First-principles data

| formula | space group | case | experimental value | method | calculated energy gap [eV] |
|---|---|---|---|---|---|
| Ru4CoAl5 | P4/mmm | - | - | GGA-PBEsol | 0.00 |
| SrNi2Si2N | I4/mmm | +3% uniaxial strain along [100], other dimensions held | - | r2SCAN-L | 0.00 |
| InGaAl2P3Sb | Cm | - | - | M06-2X | 3.64 |
| Ti2TaS5Se | P3m1 | - | - | HISS | 0.00 |
| Ga2NSb | Pmc21, no. 26 | at 4 GPa | - | r2SCAN+D3(BJ)-ATM | 0.00 |
| Sb4Se3 | Pnma, no. 62 | at 2 GPa | - | TASK | 1.27 |
| Mo2PtNi | P4/mmm | - | - | HSE | 0.00 |
| potassium lanthanum sulfide | R-3m, no. 166 | uniaxial strain ε = -1.5% along [1-100] | KLaS2 (R-3m): optical gap 3.82 eV (at room temperature, from the photoluminescence excitation spectrum, on a lightly Eu-doped single crystal) | GGA-PBEsol | 2.48 |
| Ta2CrIr | P4/mmm, no. 123 | -3.6% (001) biaxial strain | - | HSE | 0.00 |
| NbMo2 | Cmmm, no. 65 | same cell size and shape as WMo2 | - | LAK | 0.00 |
| SrMgCu2Ag2 | P-3m1, no. 164 | same cell size and shape as SrMgCu2Zn2 | - | HSE12s | 0.00 |
| ZnTaVO6 | P1, no. 1 | - | - | HSE | 4.32 |
| LaRh2Pt3 | Cmmm, no. 65 | - | - | HSEsol | 0.00 |
| SiN2 | Pa-3, no. 205 | - | - | LDA | 5.12 |
| SbB3As4 | P-4m2, no. 115 | - | - | HSE | 0.00 |
| Ca3N2 | P-3m1 | -1.2% biaxial strain in the (10-10) plane | unstrained Ca3N2 (α, anti-bixbyite, Ia-3): band gap 1.55 eV | evGW@r2SCAN | 3.12 |
| B1 sodium bromide | - | - | band gap 7.1 eV | r²SCAN | 5.03 |
| ScZr3Al2 | P-4m2 | - | - | HSE | 0.00 |
| ZrTaC2 | P4mm, no. 99 | same cell size and shape as TiTaC2 | - | LDA | 0.00 |
| Mg5Y | Cmmm, no. 65 | - | - | HSE | 0.00 |
| Sc5RuAl4 | P4/mmm, no. 123 | - | - | MS-PBEl | 0.00 |
| W2Cr3Mo | Amm2, no. 38 | - | - | LDA | 0.00 |
| Ru2GaAl | P4/mmm, no. 123 | same cell size and shape as Co2GaAl | - | GGA-PBEsol | 0.00 |
| Mg2AsP7 | P1, no. 1 | -1% (001) biaxial strain | - | HSE | 1.02 |
| TaMoB2 | C2, no. 5 | - | - | r2SCAN+SOC | 0.00 |
| InAl2P2Sb | Cm, no. 8 | - | - | rSCAN | 0.60 |
| Tl2GeSeTe | P21/m, no. 11 | - | - | r²SCAN | 0.69 |
| In2SiSTe2 | Fmm2, no. 42 | - | - | r²SCAN | 0.00 |
| TiGeO4 | Pmma, no. 51 | periodic 2/2 multilayer | - | HSE | 3.73 |
| PVO4 | I41/amd, no. 141 | - | - | GGA-PBEsol | 0.00 |
| Ag2HgGeS4 | I-42m, no. 121 | - | - | HSE | 1.27 |
| NbW5 | P-3m1, no. 164 | - | - | r²SCAN | 0.00 |